Computed values

Task: estimate the MACE-MPA-0 (machine-learned potential) result for ruthenium diboride (Pmmn) (-1% (100) biaxial strain) (remark: without LO-TO splitting).
Answer: highest zone-center phonon frequency 709 cm-1

Q: What does PET-OMat-S (machine-learned potential) give for BaPtAs (P-6m2) (remark: without LO-TO splitting)?
A: The highest zone-center phonon frequency is 178 cm-1.

Q: What does DFT-r2SCAN give for MgSc2GeO6 (P-3m1) (-1.6% biaxial strain in the (0001) plane) (remark: without LO-TO splitting)?
A: The highest zone-center phonon frequency is 834 cm-1.

Task: estimate the DFT-PBEsol result for GaRbGeBr6 (P312) (remark: without LO-TO splitting).
Answer: highest zone-center phonon frequency 209 cm-1

Q: What does DFT-r2SCAN give for BaSI (Immm) (remark: without LO-TO splitting)?
A: The highest zone-center phonon frequency is 489 cm-1.

Q: What does DFT-PBEsol give for tin dioxide (P21) (remark: without LO-TO splitting)?
A: The highest zone-center phonon frequency is 892 cm-1.
As measured, SnO2 (rutile (cassiterite), P42/mnm) has a highest zone-centre phonon of 773 cm⁻¹ (Raman).

Task: estimate the DFT-PBEsol result for ordered Ga0.25Al0.75As (Amm2) (remark: without LO-TO splitting).
Answer: highest zone-center phonon frequency 376 cm-1

Q: What does PET-OMat-S (machine-learned potential) give for high-pressure clinoenstatite (MgSiO3) (C2/c) (-2.25% biaxial strain in the (001) plane) (remark: without LO-TO splitting)?
A: The highest zone-center phonon frequency is 1050 cm-1.
Experimentally, unstrained MgSiO3 (R-3) has a highest zone-centre phonon of 802 cm⁻¹ (powder, 293 K, Raman spectroscopy).

Task: estimate the DFT-r2SCAN result for Ag2CO3 (P21/m) (at 8 GPa) (remark: without LO-TO splitting).
Answer: highest zone-center phonon frequency 1565 cm-1

Q: What does PET-OMat-S (machine-learned potential) give for NiCuMo2 (Pmm2) (remark: without LO-TO splitting)?
A: The highest zone-center phonon frequency is 264 cm-1.

Q: What does DFT-r2SCAN give for Rb4HCl2Br (P2/m) (ε_[100] = -0.5%, uniaxial) (remark: without LO-TO splitting)?
A: The highest zone-center phonon frequency is 446 cm-1.

Task: estimate the DFT-PBEsol result for Zn3CdS2Te2 (R3m) (remark: without LO-TO splitting).
Answer: highest zone-center phonon frequency 322 cm-1

Task: estimate the DFT (LDA) result for dicobalt silicide (Fm-3m) (at the lattice parameters of Ir2Si) (remark: without LO-TO splitting).
Answer: highest zone-center phonon frequency 293 cm-1

Q: What does HISS give for gallium nitride (+4.5% shear, axes [1-100] and [11-20]) (remark: without LO-TO splitting)?
A: The highest zone-center phonon frequency is 745 cm-1.
Experiment gives unstrained GaN (P63mc) a highest zone-centre phonon of 692 cm⁻¹ (300 K, inelastic x-ray scattering).

Task: estimate the DFT-PBEsol result for ordered Cs1.5Rb0.5Se (P-4m2) (remark: without LO-TO splitting).
Answer: highest zone-center phonon frequency 106 cm-1

Task: estimate the DFT-r2SCAN result for InAlZn4Sr2Si2 (C2) (remark: without LO-TO splitting).
Answer: highest zone-center phonon frequency 329 cm-1

Q: What does DFT-PBEsol give for HgMgSeTe (R3m) (remark: without LO-TO splitting)?
A: The highest zone-center phonon frequency is 248 cm-1.

Task: estimate the DFT-PBEsol result for fluorite-type cobalt disilicide (+6.75% shear, axes [110] and [001]) (remark: without LO-TO splitting).
Answer: highest zone-center phonon frequency 361 cm-1

Task: estimate the PET-OMat-S (machine-learned potential) result for BiCd4 (P-3m1) (at the lattice parameters of In4Bi) (remark: without LO-TO splitting).
Answer: highest zone-center phonon frequency 74 cm-1

Task: estimate the DFT-PBEsol result for Sn2GeSiO8 (Cmm2) (remark: without LO-TO splitting).
Answer: highest zone-center phonon frequency 811 cm-1

Task: estimate the DFT-HSE06 result for BSi2As (I-42d) (-0.5% biaxial strain in the (100) plane) (remark: without LO-TO splitting).
Answer: highest zone-center phonon frequency 777 cm-1

Task: estimate the HSE06+D3(BJ) result for BiZnI (Cmcm) (remark: without LO-TO splitting).
Answer: highest zone-center phonon frequency 203 cm-1

Task: estimate the DFT-PBEsol result for IrCuAl4 (P4/mcc) (remark: without LO-TO splitting).
Answer: highest zone-center phonon frequency 353 cm-1

Task: estimate the MACE-MPA-0 (machine-learned potential) result for Hf2CP (P63/mmc) (remark: without LO-TO splitting).
Answer: highest zone-center phonon frequency 437 cm-1